Task: estimate the HSEsol result for a sheet of MgAl2H8 in P-3m1 (1 layer).
Answer: computed smallest direct gap 6.046 eV

Task: estimate the PBE result for a rhombohedral In1 N2 Sc1(11-20) slab in R-3m (6.6 Å thick film).
Answer: computed smallest direct gap 0.341 eV

Q: What does PBEsol give for Al3InN4 in Cm?
A: The computed smallest direct gap is 2.212 eV.

Q: What does rev-vdW-DF2 give for a sheet of WMoO6 in Pmn21 (1 layer)?
A: The computed smallest direct gap is 2.139 eV.

Q: What does HSE06@PBE give for α-cristobalite GeO<sub>2</sub> in P4<sub>1</sub>2<sub>1</sub>2?
A: The computed smallest direct gap is 5.355 eV.
Experiment gives GeO2 (rutile, P42/mnm) a band gap of 4.68 eV.

Q: What does HSE06@PBE give for an orthorhombic Hf1 O2(001) slab in Pbca (5.0 Å thick film)?
A: The computed smallest direct gap is 4.985 eV.
In the lab, bulk Hf1 O2 (phase not stated) shows a smallest direct gap of 5.9 eV.

Q: What does PBE0@PBE give for skippenite (Bi<sub>2</sub>Se<sub>2</sub>Te) in R-3m?
A: The computed smallest direct gap is 1.477 eV.
Experiment gives Bi2Se2Te (alloy, R-3m) a band gap of 0.25 eV (ARPES at 10-80 K).

Task: estimate the r²SCAN0+D4 result for the (11-20) surface of Li2FCl in P3m1 (14.2 Å film).
Answer: computed smallest direct gap 7.921 eV

Q: What does WC give for the (11-20) surface of Ga3Al2P5 in R3m (5.8 Å film)?
A: The computed smallest direct gap is 0.501 eV.

Task: estimate the HSE06@PBE result for fergusonite LaNbO<sub>4</sub>.
Answer: computed smallest direct gap 5.791 eV
Experiment gives it a band gap of 4.35 eV (monoclinic fergusonite, powder, UV-vis diffuse reflectance).

Q: What does PBE+D3(BJ) give for a two-dimensional (2D) nanosheet of monoclinic S4 Sn1 Zr1 in P2/m (1 layer thick)?
A: The computed smallest direct gap is 0.921 eV.

Q: What does HSE06@PBE give for the (11-20) surface of Zn3SeTe2 in P3m1 (6.3 Å film)?
A: The computed smallest direct gap is 2.669 eV.

Task: estimate the PBEsol result for a M'-type LuTaO<sub>4</sub>(010) slab (5.4 Å thick film).
Answer: computed smallest direct gap 4.600 eV

Task: estimate the rSCAN result for a tetragonal LiBO<sub>2</sub>(110) slab (6.0 Å thick film).
Answer: computed smallest direct gap 6.397 eV
Measurements on bulk LiBO2 (P21/c) find an optical gap of 7.56 eV (vacuum-UV transmission cutoff).

Task: estimate the PBE+D3(BJ) result for a CsCl-type CsBr(110) slab (6.0 Å thick film).
Answer: computed smallest direct gap 4.027 eV
As measured, bulk CsBr (Pm-3m) has a band gap of 7.3 eV.

Task: estimate the LDA result for a rhombohedral As1 Ga1 In1 Sb1(11-20) slab in R3m (8.8 Å thick film).
Answer: computed smallest direct gap 0.722 eV

Task: estimate the HSE06+D3(BJ) result for hexagonal In1 S1 in P-6m2.
Answer: computed smallest direct gap 1.626 eV
When In1 S1 (orthorhombic, Pnnm) is measured, the smallest direct gap is 2.58 eV (single crystal, 10 K, optical absorption).

Task: estimate the HSE06@PBE result for a slab cut parallel to the (11-20) plane of Cd1 Hg1 S2 (~8 Å slab cut parallel to {110} of the cubic parent structure, with Se occupying the outermost S sites).
Answer: computed smallest direct gap 1.761 eV

Q: What does PBEsol+D3(BJ) give for a two-dimensional (2D) nanosheet of triclinic As3 H5 O10 in P-1 (1 layer thick)?
A: The computed smallest direct gap is 3.350 eV.

Q: What does r²SCAN+rVV10 give for a sheet of SnF4 in I4/mmm (2 layers)?
A: The computed smallest direct gap is 4.739 eV.

Task: estimate the r2SCAN result for a corundum-type In<sub>2</sub>O<sub>3</sub>(0001) slab in R-3c (14.8 Å thick film).
Answer: computed smallest direct gap 1.804 eV
In experiments on bulk In2O3 (cubic, Ia-3), the band gap is 2.8 eV.

Q: What does HSE06@PBE give for a two-dimensional (2D) nanosheet of monoclinic S1 Se2 Sn4 Te1 in Pm (2-layer)?
A: The computed smallest direct gap is 0.841 eV.

Q: What does HSE06@PBE give for an orthorhombic Se2 Zr1(100) slab in Pca2<sub>1</sub> (13.3 Å thick film)?
A: The computed smallest direct gap is 1.881 eV.
In experiments on bulk Se2 Zr1 (P-3m1), the smallest direct gap is 1.61 eV.

Task: estimate the HSE06@PBE result for a two-dimensional (2D) nanosheet of monoclinic S1 Se3 W2 in P2/m (1 layer thick).
Answer: computed smallest direct gap 2.192 eV

Q: What does PBE0@PBE give for the (100) surface of SiO2 in P21 (13.1 Å film)?
A: The computed smallest direct gap is 4.232 eV.
Experiment gives bulk SiO2 (P42/mnm) an optical gap of 8.75 eV (single crystal, 290 K, optical absorption threshold).

Task: estimate the HSE06 result for a cubic C(110) slab in Fd-3m (film thickness: 6.3 Å, termination: H).
Answer: computed smallest direct gap 3.007 eV
In the lab, bulk C (diamond, Fd-3m) shows a smallest direct gap of 7.0 eV (approximate, optical spectrum threshold).

Q: What does PBE0@PBE give for a monoclinic Al1 O4 Ta1(110) slab in C2/m (10.9 Å thick film)?
A: The computed smallest direct gap is 6.487 eV.

Task: estimate the PBE0@PBE result for rhombohedral Ag1 Au1 I2 in R3m.
Answer: computed smallest direct gap 1.842 eV

Task: estimate the HSE06@PBE result for rhombohedral As1 Cd1 Cs4 P1 in R3m.
Answer: computed smallest direct gap 1.520 eV

Q: What does HSE06@PBE give for the (100) surface of GaAl4P5 in I-4 (13.1 Å film)?
A: The computed smallest direct gap is 1.692 eV.

Task: estimate the HSE06@PBE result for a slab cut parallel to the (10-10) plane of Mg1 O1 (roughly 14 Å in thickness, outermost Mg sites occupied by Cd).
Answer: computed smallest direct gap 2.989 eV

Q: What does r2SCAN give for orthorhombic Cd3 S2 Se1 in Cmc2<sub>1</sub>?
A: The computed smallest direct gap is 1.433 eV.